Simulation summary

BaCr2Te4 (C2/m) was studied in r2SCAN, where its volume equals 33 Å3/atom.

Fe2V2O7 (P-1) was studied in r2SCAN+U, where its enthalpy of formation equals -2.1 eV/atom.

Within r2SCAN, BaIr2Se4 (P21/m) is found to have a theoretical density of 7.75 g/cm^3, an energy relative to competing phases of 53 meV atom⁻¹ and a cohesive energy of 4.67 eV/atom.

Within Boltzmann equation in PET-MAD, on a structure that the potential relaxed and DFT didn't, CsGaSnTe4 (I222) (temperature: 300) is found to have an average lattice thermal conductivity at room temperature from the Boltzmann transport equation with a machine-learned potential of 0.93 W/(m·K), a MLIP-BTE lattice thermal conductivity κL in the best-conducting direction at room temperature of 2.13 W/(m·K), a phonon thermal conductivity κph in the direction where it is lowest, from the Boltzmann equation with an ML potential at room temperature of 0.32 W/(m·K), a ratio of κL along the most conductive direction to that along the least conductive at room temperature (Boltzmann transport, ML interatomic potential) of 6.71, a κL,avg (300 K, isotopically pure, BTE, MLIP) of 0.94 W/(m·K) and an average phonon linewidth-to-frequency ratio at room temperature from the Boltzmann transport equation with a machine-learned interatomic potential of 3.3 %.

Within r2SCAN, Na2ReO4Cl (P-4) is found to have a theoretical bandgap energy of 3.5 eV.

Within r2SCAN, NiMn2FeSe4 (I-4) is found to have a total magnetic moment per atom of 0.5 μB per atom.

Within PBEsol, at 300 K with vibrations, LuIrBe (P63/mmc) is found to have a V(300 K) from PBEsol including phonons of 16.38 Å3/atom.

Within r2SCAN, FeCo2Ir2 (R-3m) (remark: the magnetic order is undecided) is found to have a largest atom-resolved magnetic moment of 3.08 μ_B, a magnetic polarization J of 1.42 T, an absolute value of the spin polarization at EF of 31 % and a magnetic energy difference ΔE = E_other − EFM (lowest-energy other order) of 0.3 meV per magnetic atom.

Fr2KYCl6 (I4/m) was studied in r2SCAN0, where its volume equals 35 Å3/atom.

Within r2SCAN+U, ordered BaZr0.5Ti0.5O3 (Fm-3m) is found to have a theoretical bandgap energy of 2.9 eV. Measurements on BaZr0.5Ti0.5O3 (alloy, Pm-3m) find a band gap of 3.3 eV (diffuse reflectance).

Tb2Se2S (Immm) was studied in r2SCAN+rVV10, where its enthalpy of formation equals -2.2 eV/atom.

Within r2SCAN+rVV10, Na6OTe2 (Fm-3m) is found to have a shear modulus μ of 13 GPa and a Young's modulus (Y) of 32 GPa.

LuIr2Te4I3 (P-1) was studied in r2SCAN+D4, where its volume equals 34 Å3/atom.

MnNbBr6 (R-3) (u: 5.6, double counting: following, kelvin: 600) was studied in PBEsol+DMFT at 600 K with U = 5.6 eV, where its magnetic-ion character at the poorer band edge in DMFT, set to 0 if gapless or if a wide band determines the gap equals 0.0 %.

K3Nb2W2O12 (P-4m2) was studied in PBE, where its volume equals 13 Å3/atom.

Cs2FeO(AsO4) (C2/m) was studied in r2SCAN+U, where its largest atom-resolved magnetic moment equals 3.74 μ_B, its magnetic polarization J equals 0.00 T and its magnetic energy difference ΔE = E_other − EFM (lowest-energy other order) equals -63 meV per magnetic atom.

A (110) slab of YMgPt2 (Fm-3m) was studied in r2SCAN, where its surface energy γ equals 1.1 J/m^2.

Within r2SCAN+U, FeBPO4(OH)2 (P3221) is found to have an enthalpy of formation of -2.0 eV/atom.

Within r2SCAN+U, SrCrO2 (Amm2) is found to have a volume of 14 Å3/atom.

Within PBEsol, Na6AgO2Cl (P4/mmm) is found to have an enthalpy of formation of -1.0 eV/atom.

Pt3Bi4Te2 (P31m) was studied in rev-vdW-DF2, where its enthalpy of formation equals -0.3 eV/atom.

Within rev-vdW-DF2, (C2N4Cl2)(Cl2) (P-1) is found to have an enthalpy of formation of 0.2 eV/atom.

LiMgMn2O4 (C2/c) was studied in PBE+U, where its largest atom-resolved magnetic moment equals 4.20 μ_B, its magnetic polarization J equals 0.00 T and its magnetic energy difference ΔE = E_other − EFM (lowest-energy other order) equals -35 meV per magnetic atom.

CaNi5 (P6/mmm) (u: 6.9, double counting: fixed, kelvin: 600) was studied in PBEsol+DMFT at 600 K with U = 6.9 eV and a fixed double counting, where its magnetic-ion character at the poorer band edge in DMFT, set to 0 if gapless or if a wide band determines the gap equals 0.0 %.